Simulation summary

Calculations on monoclinic C7H4Br2O [P21/m] (ε_biax = +3% in the (010) plane, all other strains zero) with r2SCAN+D3(BJ) yield a reciprocal of the direction-averaged inverse hole effective mass of 1.419 m_0, a total energy per atom referenced to zero strain of 2.011 meV atom⁻¹ and a mean biaxial stress (tension positive) of 0.752 GPa.
With r²SCAN, we obtain for a sheet of TaS2 (+1.2% uniaxial strain in its plane, at right angles to a shortest lattice vector) a WF of 6.1 eV.
In the lab, unstrained Bi2Se3 (R-3m) shows a volume of 28.38 Å³/atom (diffraction). Calculations on rhombohedral Bi2Se3 (uniaxial strain ε = -1% along [11-20]) with rev-vdW-DF2 yield an atomic volume of 29 Å³ per atom.
With BLYP, we obtain for tetragonal Co2N [P42/mnm] a mean density of states in a window of roughly ±0.2 eV centred on E_F of 1.010 states/eV per atom.
With GGA-PBEsol, we obtain for rhombohedral Ag3TeSe3Br [R3m] a reciprocal of the direction-averaged inverse hole effective mass of 0.827 m_0.
Calculations on C7H11NO5 [P-1] (+1% uniaxial strain along [010]) with HSE06+D3(BJ) yield a calculated bandgap energy of 3.9 eV.
With revPBE0, we obtain for rhombohedral Ga2In5PSb6 [R3m] a calculated bandgap energy of 0.5 eV.
With PBEsol+U, we obtain for cubic TiScSrBaO6 [F-43m] an atomic volume of 13 Å³ per atom.